Simulation summary

HSE06 hybrid DFT run on Cl4MnNi, two-dimensional crystal, on the lattice of CdNiCl4 finished: net spin moment = 1.17 μ_B/atom
rev-vdW-DF2 run on Hg2Si2S3Te3 (space group C2/m) finished: E_form = -0.06 eV atom⁻¹
r²SCAN+D3(BJ) run on AsI3 (space group R-3), at 1.5 GPa finished: computed lowest direct bandgap = 2.142 eV
r2SCAN meta-GGA run on Co2Si (space group P63/mmc), at 16 GPa finished: average DOS within approximately ±0.2 eV of the Fermi level = 0.677 states/eV per atom
PET-OMat-S (machine-learned potential) run on PbSi2 (space group I4/mmm) finished: volume per atom = 21.2 A^3/atom
r2SCAN meta-GGA run on Nb3W2 (space group Fmmm) finished: average DOS within approximately ±0.2 eV of the Fermi level = 0.749 states/eV per atom
DFT (PBEsol) run on NNbTa (space group P4/nmm) finished: incompressibility = 276 GPa
DFT (PBE) run on K2Te (space group Fm-3m), +0.5% biaxial strain in the (110) plane finished: crystallographic density D_x = 2.429 g/cm³, average nearest-neighbor distance = 3.569 Å, shortest bond length from Te to its first coordination sphere = 3.569 Å, longest center-to-vertex distance in the Te coordination polyhedron = 3.582 Å, strain along the (110) plane normal = -0.396 % [experiment: unstrained K2Te (fluorite, Fm-3m): density 2.52 g/cm³ (pycnometric)]
MACE-MPA-0 (machine-learned potential) run on Be5O6Zn (space group Cm) finished: volume per atom = 7.9 A^3/atom
HSE06@PBE run on LiO3Ta (space group Pnma) finished: computed lowest direct bandgap = 4.557 eV [experiment: LiO3Ta (R3c): smallest direct gap 4.9 eV (298 K)]
rev-vdW-DF2 run on S2Te2TiW (space group P3m1) finished: computed VBM–CBM gap = 0.00 eV
DFT (PBEsol) run on Ta (space group Im-3m) finished: incompressibility = 209 GPa [experiment: bulk modulus 205.7 GPa (isothermal, piston-cylinder compression)]
DFT (PBEsol) run on Ag3AsLi3P (space group P3m1) finished: average DOS within approximately ±0.2 eV of the Fermi level = 0.050 states/eV per atom
SCAN run on Sc2In (space group P63/mmc), -3.6% biaxial strain in the (10-10) plane finished: average DOS within approximately ±0.2 eV of the Fermi level = 1.200 states/eV per atom
PET-OMat-S (machine-learned potential) run on CoCuNiPt (space group Pmmm) finished: Hill shear modulus = 73.68 GPa, modulus of elasticity (Hill average) = 193.4 GPa, ν_VRH = 0.312, aggregate compressional wave velocity V_P = 4.634 km/s, transverse acoustic velocity v_T in polycrystalline form = 2.421 km/s, Debye temperature from elastic constants = 348.1 K
r²SCAN+rVV10 run on HfO8Ta2Zr (space group P-4m2) (remark: doubtful) finished: average DOS within approximately ±0.4 eV of the Fermi level = 0.536 states/eV per atom
DFT-LDA run on Cu2N2Zr (space group P-3m1) finished: computed VBM–CBM gap = 0.00 eV
MS2 run on VNbC2 (space group P-6m2) finished: volume per atom = 10.0 A^3/atom
MACE-MPA-0+D3(BJ) (machine-learned potential) run on K2NaNb3Se9 (space group P3m1) (remark: without LO-TO splitting) finished: maximum zone-center phonon frequency (no LO-TO splitting) = 279 1/cm
DFT (PBE) run on HfSSe, two-dimensional crystal, +1.5% biaxial strain in its plane finished: computed VBM–CBM gap = 1.02 eV
DFT (PBEsol) run on BiCuOSe (space group P4/nmm) (remark: doubtful: the gap is so narrow that the bands may be inverted) finished: effective mass of electrons = 0.14 m0
DFT (PBEsol) run on austenitic GaMnNi2, +1% biaxial strain in the (001) plane finished: net spin moment = 0.99 μ_B/atom [experiment: unstrained GaMnNi2 (L21, Fm-3m): saturation moment per atom 1.04 μB (spontaneous magnetisation at 4.2 or 5 K)]
DFT (PBE) run on CuIMgP (space group P4/mmm), on the lattice of MgCuPBr finished: average DOS within approximately ±0.2 eV of the Fermi level = 0.552 states/eV per atom, elastic stiffness constant C11 = 91.26 GPa, elastic stiffness constant C12 = 131.0 GPa, elastic stiffness constant C13 = 35.05 GPa, elastic stiffness constant C33 = 238.4 GPa, elastic stiffness constant C44 = 13.59 GPa
bond-order (force field) run on zinc blende TeZn, +0.8% biaxial strain in the (001) plane finished: volume per atom = 27.6 A^3/atom [experiment: unstrained TeZn (F-43m): volume 28.08 Å³/atom (diffraction)]